Computed values

## cubic NaBeAs (space group F-43m, #216)
PBE+D3 results
calculated E_gap: 1.63 eV

## rhombohedral GaAlAsSb (space group R3m, #160), at 3 GPa
TASK results
calculated E_gap: 1.33 eV

## alpha-Si3N4 (space group P31c, #159), at 6 GPa
DFT-PBE results
calculated E_gap: 4.68 eV
expt.: Si3N4 (P31c) at ambient pressure: optical gap = 5.6 eV (powder, diffuse reflectance edge)

## orthorhombic WMoGeSi3 (space group Amm2, #38), uniaxially strained by +3% along [100]
WC results
calculated E_gap: 0.00 eV

## tetragonal Al3As2Sb (space group I-4m2, #119), keeping the Ga3As2Sb lattice
HSEsol results
calculated E_gap: 1.76 eV

## trigonal Nb3RuN4 (space group P3m1, #156), +1.5% (0001) biaxial strain
DFT-PBE results
calculated E_gap: 0.00 eV

## orthorhombic SnGeSi2O8 (space group Immm, #71)
PBE0@PBE results
calculated E_gap: 5.14 eV

## orthorhombic Ba2ZnSb2 (space group Ibam, #72)
HSE06@PBE results
calculated E_gap: 0.76 eV

## hexagonal TiC (space group P63mc, #186)
DFT-PBEsol results
calculated E_gap: 0.17 eV

## monoclinic HfSn3S3Se5 (space group Pm, #6), -0.75% (001) biaxial strain
r²SCAN0 results
remark: doubtful: the step to a band edge, which was taken from another method's bands, may not hold here
calculated E_gap: 1.05 eV

## wurtzite ZnO
DFT-r2SCAN results
calculated E_gap: 1.27 eV
expt.: band gap = 3.37 eV (powder, 10 K, photoluminescence)

## rhombohedral ordered Sn0.125Ge0.125Si0.75 (space group R3m, #160)
DFT-HSE06 results
calculated E_gap: 0.84 eV

## monoclinic TiSiC2 (space group Cm, #8)
DFT (LDA) results
calculated E_gap: 0.91 eV

## ilmenite-type MgSnO3 (space group R-3), at 2.5 GPa
HSE06@PBE results
calculated E_gap: 4.57 eV
expt.: MgSnO3 (phase not stated): optical gap = 3.38 eV (film, direct allowed, spray-deposited from 1:1 Mg:Sn solution, annealed at 500 C, Tauc plot)

## zircon-type LuVO4, uniaxially strained by +3% along [001]
DFT-r2SCAN results
calculated E_gap: 3.24 eV
expt.: unstrained LuVO4 (I41/amd): band gap = 3.87 eV (luminescence excitation spectra)

## monoclinic Ba2BiTaO6
revTPSS results
calculated E_gap: 2.51 eV
expt.: Ba2BiTaO6 (R-3): band gap = 3.2 eV (film, 40 nm, optical absorption)

## trigonal Sc5InN6 (space group P-3m1, #164)
DFT-HSE06 results
calculated E_gap: 1.33 eV

## monoclinic LiCo2GaO4 (space group C2/m, #12), +1% (001) biaxial strain
DFT-PBE results
calculated E_gap: 0.00 eV

## monoclinic NaCuH2O2 (space group C2, #5)
PBE+U+D3(BJ) results
calculated E_gap: 2.28 eV

## MgCdZn2Te4 (space group P-4m2)
DFT-HSE06 results
calculated E_gap: 2.06 eV

## monoclinic Y2Sc3AlN6 (space group C2/m, #12), at 10 GPa
HSE06+D3(BJ) results
calculated E_gap: 1.11 eV

## orthorhombic Ti2TaMoSi4 (space group Pmm2, #25), +1.5% (001) biaxial strain
DFT-PBEsol results
calculated E_gap: 0.00 eV

## monoclinic Bi3SbTe6 (space group Pm, #6), uniaxially strained by -1.2% along [100]
DFT-HSE06 results
calculated E_gap: 0.72 eV

## trigonal WNbS3Te (space group P3m1, #156)
DFT (LDA) results
calculated E_gap: 0.00 eV

## tetragonal SrCa2F6 (space group I4/mmm, #139), uniaxially strained by -1.5% along [100]
HSE06@PBE results
calculated E_gap: 9.26 eV

## MoS2, nanosheet, +3% uniaxial strain along the shortest lattice vector
DFT-r2SCAN results
calculated E_gap: 1.43 eV

## trigonal ordered In0.5Al0.5N (space group P3m1, #156), uniaxially strained by +3% along [0001]
HSE06@PBE results
calculated E_gap: 1.63 eV
expt.: In0.5Al0.5N (alloy, wurtzite, P63mc): optical gap = 2.56 eV (film, sputtered on sapphire, degenerate n-type 10^20-10^21 cm-3, Burstein-Moss shifted)

## α-GeTe (space group R3m)
HSE06@PBE results
calculated E_gap: 0.65 eV
expt.: optical gap = 0.5 eV

## orthorhombic CsFeS2 (space group Immm, #71), [010] axis strained by +1.5%, remaining dimensions unchanged
DFT-PBEsol results
calculated E_gap: 0.78 eV

## NaAlI4, nanosheet
PBE0@PBE results
calculated E_gap: 3.41 eV

## orthorhombic NaLaSn2O6 (space group Pmm2, #25)
HSE06@PBE results
calculated E_gap: 3.60 eV

## rhombohedral LaYO3 (space group R-3c, #167), at 2 GPa
DFT-r2SCAN results
calculated E_gap: 4.95 eV